{"formula": "Zr2BeAl3", "sg": "P63/mmc", "xc": "r²SCAN", "calculated bandgap energy [eV]": 0.00}
{"formula": "Cs3Cu2Br5", "sg": "P21/m, No. 11", "xc": "HSE06", "calculated bandgap energy [eV]": 3.64}
{"formula": "Li3Mn(CN2)N", "sg": "P4/nmm", "xc": "r²SCAN", "calculated bandgap energy [eV]": 1.52}
{"formula": "CrUO6", "sg": "P42/mmc, No. 131", "case": "nonmagnetic calculation", "xc": "r²SCAN+U", "calculated bandgap energy [eV]": 2.06}
{"formula": "cubic arsenic(III) oxide", "xc": "DD-r²SCANH with spin-orbit coupling", "calculated bandgap energy [eV]": 6.86, "measured": "band gap 4.0 eV (senarmontite type)"}
{"formula": "MgSiF6 (magnesium silicofluoride)", "sg": "Fm-3m, No. 225", "xc": "HSE06", "calculated bandgap energy [eV]": 10.04}
{"formula": "SrCa2SnS4", "sg": "Pmn21, No. 31", "xc": "HSE06", "calculated bandgap energy [eV]": 1.00}
{"formula": "CsInCl3", "sg": "Fm-3m, No. 225", "xc": "DD-r²SCANH with spin-orbit coupling", "calculated bandgap energy [eV]": 2.93, "measured": "CsInCl3 (charge-ordered distorted double perovskite, I4/m): optical gap 2.9 eV (300 K, optical absorbance in diamond anvil cell)"}
{"formula": "Rb2Ag2Ni(CN)4", "sg": "C2/m, No. 12", "xc": "HSE06", "calculated bandgap energy [eV]": 0.84}
{"formula": "WO(PO4)", "sg": "Pnma, No. 62", "xc": "r²SCAN", "calculated bandgap energy [eV]": 0.00}
{"formula": "NiTa2Se2S3", "sg": "Cmcm, No. 63", "xc": "HSE06", "calculated bandgap energy [eV]": 0.29}
{"formula": "Li2CaMo2N4", "sg": "R-3m, No. 166", "xc": "HSE06", "calculated bandgap energy [eV]": 0.71}